{"compound": "bare ruthenium (0001) substrate", "system": "band of the rock of CH3 bonded to three Ru (the lower in wavenumber of 2 such; one mode per cell) at the reacting site before the step Me* + H* → CH4 (earlier: CH4 dissociates at a bond to H), 1.0 nm² cell", "method": "PBEsol", "remark": "not checked against measurements", "surface-normal component of the infrared intensity per cell [km/mol]": 0.6}
{"compound": "MgO", "space_group": "Fm3̄m, #225", "system": "B–vacancy defect pair (B(Mg)–Vac(O)), in its lowest form at each charge", "method": "HSE06", "remark": "the supercell may bias an open shell's anisotropy; not checked against measurements", "thermodynamic transition level ε(+3/+2) relative to the valence band maximum at a hydrostatic volumetric strain of -1.5% [eV]": 2.691, "thermodynamic transition level ε(+3/+2) relative to the valence band maximum at a hydrostatic volumetric strain of +1.5% [eV]": 2.820, "charge transition level ε(+3/+2) relative to the VBM at -2% biaxial strain in the (001) plane, most favorable defect orientation [eV]": 2.623, "charge transition level ε(+3/+2) relative to the VBM at +2% biaxial strain in the (001) plane, most favorable defect orientation [eV]": 2.907, "thermodynamic transition level (+3/+2) relative to the valence band maximum, uniaxial stress along [110] giving -1% strain, energetically preferred orientation [eV]": 2.703, "thermodynamic transition level (+3/+2) relative to the valence band maximum, uniaxial stress along [110] giving +1% strain, energetically preferred orientation [eV]": 2.754}
{"compound": "tetragonal (P42/nmc) ZrO2 with Y on 3.12% of the cation sites, Sc on 3.12% of the cation sites and compensating vacancies on 1.56% of the O sites", "system": "stress-free, one quasi-random Zr30YScO63 cell", "method": "LDA", "remark": "the same calculation in r2SCAN+rVV10 missed its lab check", "relative energy with respect to the ferroelectric Pca2_1 phase [meV per formula unit]": -17.4}
{"compound": "isolated neutral Zr–Te atom pair", "system": "lowest electronic state found, classical scattering by the repulsive part of the potential, by centre-of-mass energy", "method": "scalar-relativistic Hartree-Fock", "remark": "not checked against measurements", "momentum transfer cross-section σ_mt at a collision energy of 100 eV [Å²]": 5.77, "momentum transfer cross-section σ_mt at a collision energy of 300 eV [Å²]": 3.52, "momentum transfer cross-section σ_mt at a collision energy of 1000 eV [Å²]": 1.90, "momentum transfer cross-section σ_mt at a collision energy of 3000 eV [Å²]": 1.02}
{"compound": "the gas-phase abstraction Ru(C2H5)Cp(CO)2 + H → Ru(C2H4)Cp(CO)2 + H2", "method": "PW6B95-D3(BJ)//ωB97X-D3(BJ)", "remark": "the same calculation in ωB97M-V missed its lab check on transition metals' reaction enthalpies", "molar reaction enthalpy Δ_rH at T = 298 K [kJ/mol]": -59.2}
{"compound": "a-Si₃N₄ with an areal density of 4.3 per nm² for NH₂ and 4.3 per nm² for NH", "system": "reaction [C4H7O2]* + Mo(CO)6 → [C4H7O2]Mo(CO)5* + CO at a full inhibitor layer of butanoic acid (bound by nPrCOOH + NH2* → C4H7O2* + NH3; 4.3 per nm²), less one molecule per cell,, 1.16 nm² cell", "method": "ωB97M-V//r2SCAN+rVV10", "remark": "not checked against measurements; its edge-sharing tetrahedra may be unusually reactive; one patch of a glass that a learned potential made; the slab has a lower form", "ΔE_TS (vs. separated reactants) [eV]": 0.65, "activation barrier from the adsorbed state [eV]": 1.34, "ΔE_r for forming the adsorbed products from the non-interacting reactants [eV]": 0.21, "energy of the separated products relative to the separated reactants [eV]": 0.33}
{"compound": "isolated neutral Tc–Rh atom pair", "system": "lowest electronic state found, relative to the separate atoms", "method": "scalar-relativistic PBE0", "remark": "not checked against measurements", "pair potential V(r) at r = 0.3 Å [eV]": 11331.9, "pair potential V(r) at r = 0.35 Å [eV]": 7787.2, "pair potential V(r) at r = 0.4 Å [eV]": 5386.4, "pair potential V(r) at r = 0.45 Å [eV]": 3803.8, "pair potential V(r) at r = 0.5 Å [eV]": 2778.3, "pair potential V(r) at r = 0.6 Å [eV]": 1582.8}
{"compound": "Pca2_1 ZrO₂ (001) slab in vacuum (6 cation layers)", "system": "polar axis c, at -3% biaxial strain, bare, faces named by its polarization as cut", "method": "PBEsol on r2SCAN+rVV10 geometries", "remark": "not checked against measurements", "ΔE_bulk of the parent crystal at the same strain vs. the strain-free m-phase (P21/c) [meV per cation]": 126.6}
{"compound": "amorphous phase of In-Ga-Zn-O with 4:1:1 cation stoichiometry", "system": "O atom (bonded to 3 In; 3.74 Å from the defect) at interstitial H (charge -1; as a hydroxyl; nearest metals In at 2.3 Å, Zn at 2.4 Å, In at 2.5 Å, Zn at 2.5 Å and In at 2.7 Å)", "method": "HSE06 on r2SCAN geometries", "remark": "such values missed their lab check; a learned potential made the glass; it may ionize in a larger cell; metals trap two of the electrons, and in HSE06 such forms are almost never as stable as charge +1", "¹⁷O quadrupole coupling constant (C_Q) [MHz]": 2.98}
{"compound": "borophosphosilicate glass (BPSG) with 3 B and 2 P atoms per 14 Si atoms (Si₂₈B₆P₄O₇₅ cell)", "system": "reaction Si-O + HF → Si-F + H-O of one molecule with one Si-O bond, mean over 3 typical bonds", "method": "PBE0-D3(BJ) on r2SCAN+rVV10 geometries", "remark": "the same calculation in r2SCAN+rVV10 missed its lab check on reaction energies; the glass is a bond-switching model", "ΔE_rxn (vs. free molecule + empty glass, negative = favourable) [eV]": 0.09}
{"compound": "Cl-covered Ge(111)", "system": "reaction H2(g) + Cl* → H* + HCl(g) (exchange with a surface group; the two bonds swap partners) at a surface Ge atom, 1.25 nm² cell", "method": "r2SCAN+rVV10", "TS distance between the H and Ge atoms that become bonded [angstrom]": 1.78, "TS distance between the H and Cl atoms that become bonded [angstrom]": 1.61, "TS bond length of the H–H bond that is cleaved [angstrom]": 0.96, "R(Ge-Cl) in the transition-state geometry, bond broken [angstrom]": 2.65, "lower bound on the imaginary mode frequency at the first-order saddle point [1/cm]": 1068}
{"compound": "InGaZnO₄ (amorphous)", "system": "Zn atom (bonded to 4 O; 3.43 Å from the defect) at interstitial H (charge -1; as a hydroxyl; nearest metals Zn at 2.6 Å, Zn at 2.7 Å, In at 2.7 Å, Ga at 3.1 Å and Ga at 3.3 Å)", "method": "HSE06 on r2SCAN geometries", "remark": "such values missed their lab check; a learned potential made the glass; metals trap two of the electrons, and in HSE06 such forms are almost never as stable as charge +1; includes a lasting rearrangement of the glass", "C_Q(⁶⁷Zn) [MHz]": 24.7}
{"compound": "gas-phase reaction ZrMe4 → ZrMe3 + Me", "method": "PBE0-D3(BJ)", "length of the Zr-C bond to the dissociating ligand before dissociation [angstrom]": 2.215, "overall Wiberg-Mayer bond order between the leaving ligand and the rest of the complex": 0.90, "relaxed force constant (1/compliance constant) of the scissile bond [N/m]": 182, "sum of Bader atomic charges over the leaving ligand in the reactant [e]": -0.56, "unrelaxed electronic dissociation energy [kJ/mol]": 357}
{"compound": "Ru in place of one Ti atom 0.2 Å below the Si/Ti-terminated Ti5Si3(0001) surface", "method": "RPBE on rescaled rev-vdW-DF2 geometries", "remark": "the same calculation in rev-vdW-DF2 missed its lab check on pure metals", "E_f(Ru_Ti) with respect to solid Ru and Ti [eV]": -0.08, "impurity segregation energy, E(this site) − E(same site type 5.1 Å deep) [eV]": -0.72}
{"compound": "CZr", "space_group": "Fm3̄m, #225", "system": "Cu dopant on a C site", "method": "r2SCAN", "remark": "not checked against measurements", "heat of solution of copper (references: bulk Cu, diamond-phase carbon) [eV]": 3.08}
{"compound": "CH2CHCH2 adsorbed on Ir(211)", "method": "RPBE//rev-vdW-DF2", "remark": "the same calculation in rev-vdW-DF2 missed its lab check", "ΔE_form (ref. CH₄(g) and H₂(g)) [eV]": 1.87}
{"compound": "GaLi₂Rh", "space_group": "F4̄3m, #216", "experimental value": "a = 6.032 Å", "method": "RPBE", "lattice constant a [angstrom]": 6.0609}
{"compound": "4H-CSi", "system": "N–O defect pair (N(C)–O(C)), 4H polytype, charge 0, spin 1/2, on the hexagonal site of C and the quasi-cubic site of C, about Cs symmetry", "method": "HSE06", "remark": "this charge is never the stable one", "total net spin on carbon atoms [electrons]": 0.16, "total net spin on nitrogen atoms [electrons]": 0.08, "total net spin on oxygen atoms [electrons]": 0.09, "total net spin on silicon atoms [electrons]": 0.67}
{"compound": "alpha-Al₂O₃", "system": "vacancy–H defect pair (Vac(Al)–Hᵢ), charge -1, spin 1/2, about C1 symmetry, nucleus: O with 3 Al at 1.87 to 1.94 Å, with the most spin", "method": "HSE06", "¹⁷O principal hyperfine coupling constant (smallest in magnitude) [MHz]": 71.7, "intermediate-magnitude principal value of the ¹⁷O hyperfine tensor [MHz]": 72.1, "largest-magnitude principal value of the ¹⁷O hyperfine tensor [MHz]": -288, "core-polarization contribution to the ¹⁷O isotropic hyperfine coupling constant [MHz]": 101}
{"compound": "gas-phase DI channel e⁻ + ScCl₃(C₂H₄) → 2e⁻ + ScCl₂(C₂H₄)⁺ + Cl", "method": "B2GP-PLYP-D3(BJ)//ωB97X-D3(BJ)", "remark": "not checked against measurements", "thermochemical threshold at 0 K [eV]": 11.67}
{"compound": "β-Ga₂O₃", "space_group": "C2/m, #12", "system": "Li dopant on a Ga site, tetrahedral Ga site, charge -2, no free-carrier scattering, averaged over directions", "method": "r2SCAN + T-matrix and Boltzmann transport", "remark": "this method missed its lab check on dopants that give free carriers; the defect's scattering is probably a little low; the change in the bonds probably reaches beyond the atoms calculated", "threshold defect concentration (10% decrease in lattice thermal conductivity κ_lat, 300 K) [cm^-3]": 7.9e+19}
{"compound": "hydroxylated m-HfO₂(1̄11) with terminal and bridging OH coverages of 2.3 and 2.3 nm⁻²", "system": "C atom (bonded to 2 H and 2 C; one of 2 alike) of intact adsorbed BuOH, coverage 0.76 per nm²", "method": "HSE06 ΔSCF on r2SCAN+rVV10 geometries", "remark": "not checked against measurements", "core-level C 1s binding-energy shift (relative to C bonded to 2 H and 2 C in gaseous BuOH, 1.51 and 1.52 Å from its heavy neighbours) [eV]": 0.01}
{"compound": "Al₃N₄Y", "space_group": "Cm, #8", "system": "Cr dopant on an Y site, an ordered alloy", "method": "HSE06", "remark": "this method missed its lab check on levels", "zero-phonon line (ZPL) for hole capture at q = 0 [eV]": 2.20, "lattice reorganization energy λ (h⁺ capture, initial q = 0) [eV]": 0.81, "average vibrational quantum for hole capture by a center of charge 0 [meV]": 81, "lower limit on the Huang–Rhys factor for hole capture by a center of charge 0": 10.1, "crossing-point barrier for nonradiative multiphonon hole capture by the center in charge state 0 [eV]": 0.59, "PL peak position for radiative hole capture by the 0 charge state [eV]": 1.39}
{"compound": "amorphous phase of In-Ga-Zn-O with 5:1:3 cation stoichiometry", "system": "In atom (neighbours O at 2.17, 2.19, 2.23, 2.25 and 2.35 Å; H at 1.82 Å; nearest metal Zn at 3.08 Å; 1.82 Å from the defect) at an O vacancy holding two H (charge 0; as two H on metals; the missing O was bonded to 2 In and 1 Zn; nearest metals In at 2.1 Å, In at 2.1 Å, Zn at 2.2 Å, In at 3.2 Å and Zn at 3.2 Å)", "method": "HSE06 on r2SCAN geometries", "remark": "such values missed their lab check, which had only other elements; a learned potential made the glass", "¹¹⁵In NQCC (C_Q) [MHz]": -267, "EFG tensor asymmetry": 0.73}